Q: What does r2SCAN+rVV10 give for NiPSe3 in C2/m?
A: The volumetric mass density is 5.05 g/cc, the E_hull (compound itself excluded from the hull) is -41 meV atom⁻¹ and the crystal binding energy relative to isolated atoms is 3.59 eV/atom.

Q: What does r2SCAN give for Ca₄AsCl₅ in Cmmm?
A: The atomic volume is 27.7 A^3/atom.

Q: What does PBEsol+DMFT at 600 K with a fixed double counting give for HfMnAl in Imma (double counting: fixed, bands: pbesol, kelvin: 600)?
A: The share of the density of states projected onto magnetic ions at the poorer gap edge in dynamical mean-field theory (0 if there is no gap or a wide band sets it) is 0.00 %.

Task: estimate the r2SCAN result for Fe₃Pt in P-6m2.
Answer: E_f 0.02 eV/atom

Task: estimate the r2SCAN result for K3PtH5 in P4/mbm.
Answer: volumetric mass density 3.41 g/cc, E_hull (compound itself excluded from the hull) 4 meV atom⁻¹ and crystal binding energy relative to isolated atoms 2.65 eV/atom

Task: estimate the HSE06 result for Na4LiH5 in Immm.
Answer: theoretical minimum direct band gap 4.92 eV

Q: What does r2SCAN give for HfPdH in Cmcm?
A: The bulk modulus B_0 is 164 GPa.

Task: estimate the r2SCAN result for scheelite-type strontium molybdate (101).
Answer: specific surface energy 0.65 J/m2

Task: estimate the r2SCAN result for Ba₃P₄ in Fdd2.
Answer: atomic volume 30.4 A^3/atom
When Ba3P4 (Fdd2) is measured, the volume is 29.74 Å³/atom (diffraction).

Q: What does r2SCAN give for LiAlSi3O8 in P-1?
A: The atomic volume is 11.7 A^3/atom.

Q: What does r2SCAN give for Si₂TeSe in R-3m?
A: The atomic volume is 22.2 A^3/atom.

Task: estimate the PBEsol result for CaNbO₃ (010) in Pnma.
Answer: specific surface energy 1.27 J/m2

Task: estimate the r2SCAN result for Mn2Ni5Ge in P4/mmm.
Answer: atomic volume 11.4 A^3/atom

Q: What does r2SCAN give for BaIn₄Se₇ (101) in Pmn2₁?
A: The specific surface energy is 0.40 J/m2.

Q: What does the RPA on the volume (on r2SCAN's orbitals) give for α-zinc orthovanadate?
A: The V_0 (RPA) is 11.25 A^3/atom.

Q: What does r2SCAN give for Zr₂Ti₂N₃ in R-3m?
A: The magnetic moment is 0.00 μB per atom.